Compound  Symmetry  Case  Method  Remark  Volume [A^3/atom]  expt.
BaSr3Mg2As4  Cm  -  PET-OMAD-S (machine-learned potential)  -  29  -
VRuPtAu  Pmmm  -  OFR2  doubtful  15  -
NbAlMg2O6  R3  -  DFT (r2SCAN)  -  10  -
CuBa2O3  Immm  -  PET-OMAD-S (machine-learned potential)  -  17  -
ZnHgBeS3  Imm2  -  DFT (LDA)  -  19  -
InZr3Hf2  P4/mmm  -  MS-B86bl  -  23  -
CdSn4Se5  I4/m  -  DFT (LDA)  -  25  -
CoFeCaSiP  Imm2  -  DFT (PBEsol)  -  14  -
AgCuF6  R-3  -  SevenNet-0 (machine-learned potential)  -  15  -
MgAl2ZrO6  P-3m1  -  DFT (PBEsol)  -  11  -
MoNbSeTe3  P3m1  -  vdW-DF-C09  -  24  -
ZnCuPdLa  R3m  -  hybrid DFT (HSE06)  -  20  -
CsCl3  R-3m  -  PET-OMat-S (machine-learned potential)  -  35  -
Al4Ag  R-3m  -  DFT (r2SCAN)  -  16  -
AlZnSbTe  R3m  -  DFT (PBEsol)  -  29  -
Al4PdNiRu4  Amm2  -1% uniaxial strain along [001]  MACE-MPA-0 (machine-learned potential)  -  13  -
LuCaNaH6  P-6  at 2.5 GPa  mBEEF  -  11  -
VWTa2S8  Pmm2  -  rVV10  -  19  -
WCd2MgO6  R3  -  DFT (r2SCAN)  -  12  -
Mg3BeTe4  Cm  -1.5% uniaxial strain along [010]  PET-OMAD-S (machine-learned potential)  -  30  -
copper indium oxide  C2/m  -  PET-OMAD-S (machine-learned potential)  -  14  CuInO2 (R-3m): volume = 13.60 Å³/atom (diffraction)
monoclinic arsenic tritelluride  -  -  SevenNet-0+D3(BJ) (machine-learned potential)  -  27  volume = 28.25 Å³/atom (diffraction)
Zn3Mg2Se5  R3m  -  DFT (r2SCAN)  -  24  -
AlGaBiAs3  C2221  -  DFT (LDA)  -  26  -